First-principles data

Q: What does PBEsol give for CsGaSe2 (space group C2)?
A: The CBM effective mass is 0.30 m₀.

Q: What does PBEsol give for YAg2Si2 (space group Fmmm)?
A: The mean atomic volume is 17.9 Å³/atom.

Q: What does r2SCAN give for tetragonal AlZrIn6 (space group P4/mmm) (same cell size and shape as MgZrIn6)?
A: The average nearest-neighbour interatomic distance is 3.163 Å and the average distance from the Al site to its 12 nearest neighbors is 3.180 Å.

Q: What does vdW-DF3-opt2 give for zinc-blende indium nitride (P = 7.5 GPa) (remark: without LO-TO splitting)?
A: The highest-frequency Γ mode without LO–TO splitting is 482 cm^-1.
When InN (F-43m) is measured, the highest zone-centre phonon is 457 cm⁻¹ (film, Raman scattering).

Q: What does PBEsol give for NbCr2C2N (space group Amm2)?
A: The formation energy per atom is -0.38 eV/atom.

Q: What does PBEsol give for hexagonal Au2C (space group P6_3/mmc) (remark: without LO-TO splitting)?
A: The highest-frequency Γ mode without LO–TO splitting is 266 cm^-1.

Task: estimate the PBEsol result for orthorhombic ZrHf2CN2 (space group Imm2).
Answer: intrinsic resistivity at 300 K 11.6 μΩ·cm

Task: estimate the PBEsol result for monoclinic MgRhZn (space group Pm).
Answer: unit cell dimension a 4.321 Å, unit-cell parameter b 3.075 Å, c 6.853 Å, ρ_calc 7.252 g cm⁻³, average nearest-neighbour interatomic distance 2.589 Å and conventional unit-cell parameter β 104.4 °